DFT results

GGA-PBEsol predicts that TaAu2Cu (P4mm, tetragonal) has a bulk elastic modulus of 187 GPa.

GGA-PBEsol predicts that CaPtFeSi2 (I-4m2) has a ΔHf of -0.8 eV/atom.

HSE gives Mg2CdZnSeS3 (Cm) (remark: doubtful: it includes the strain energy of another functional's geometry) a mixing energy relative to Mg2CdZnSe4 and Mg2CdZnS4 in the Cm structure of 4.556 meV per atom.

r²SCAN+rVV10 predicts that RuCu3 (Pm-3m, cubic) has a cell volume per atom of 12 Å3/atom.

GGA-PBEsol gives PdSi2 (Pnnm, orthorhombic) a cell volume per atom of 16 Å3/atom.

optB88-vdW predicts that Pb6CdSe7 (I4/mmm) has a calculated minimum direct energy gap of 0.550 eV.

AM05 gives δ-WC (+3% biaxial strain in the (11-20) plane) a min. optical phonon freq. at Γ (imag. as negative) of 518.5 1/cm.

r²SCAN predicts that Pt5Rh (P-62m, hexagonal) has a ΔHf of 0.1 eV/atom.

vdW-DF2 gives scheelite-type BaMoO4 (I4_1/a, tetragonal) a cell volume per atom of 18 Å3/atom. In experiments on it, the volume is 16.67 Å³/atom (298 K, diffraction).

DD-r²SCANH predicts that IBrCl2 (P-1, triclinic) has a calculated minimum direct energy gap of 3.757 eV.

r²SCAN+D3(BJ)-ATM predicts that TaPt8 (I4/mmm, tetragonal) (-1.6% uniaxial strain along [100]) has a density of states within about 0.2 eV of the Fermi energy of 0.826 states/eV per atom, an E(ε) − E(0) of 3.337 meV per atom and a uniaxial normal stress (compression negative) of -4.451 GPa.

rVV10 gives Sr2AgSb (R-3m, rhombohedral) a cell volume per atom of 32 Å3/atom.